1. Cd5Se4Te (R3m): HSE06 calculated bandgap energy 0.9 eV; vs observed: CdSe0.8Te0.2 (alloy, P63mc): band gap 1.56 eV (film, optical absorption)
2. HgK$_{2}$SiTe$_{4}$ (#121), +1.5% [001] uniaxial strain: PBEsol+D3 calculated bandgap energy 0.9 eV
3. Ti$_{5}$S$_{6}$Te$_{4}$ (#156): HSE06+D3(BJ) calculated bandgap energy 0.0 eV
4. Zn$_{2}$Mg$_{2}$SeTe$_{3}$ (#115): PBEsol calculated bandgap energy 1.6 eV
5. AgBaN (#15): HSE06 calculated bandgap energy 1.2 eV
6. beta-GaCo, 15 GPa: HSE06 calculated bandgap energy 0.0 eV
7. V$_{2}$LiNaSe$_{3}$S (#12), -1.5% isotropic strain within the (001) plane: evGW0@r2SCAN calculated bandgap energy 0.8 eV
8. CaSnBi2O8 (Immm): mBEEF calculated bandgap energy 0.0 eV
9. Cu$_{5}$Ni$_{2}$Ru (#12): MGGAC calculated bandgap energy 0.0 eV
10. Mo$_{2}$VHfN$_{4}$ (#156): rSCAN calculated bandgap energy 0.0 eV
11. ScIn3S6 (R-3): SCAN+rVV10 calculated bandgap energy 1.6 eV
12. CdMgSe$_{2}$ (#38), +0.5% isotropic strain within the (100) plane: HSE06 calculated bandgap energy 2.3 eV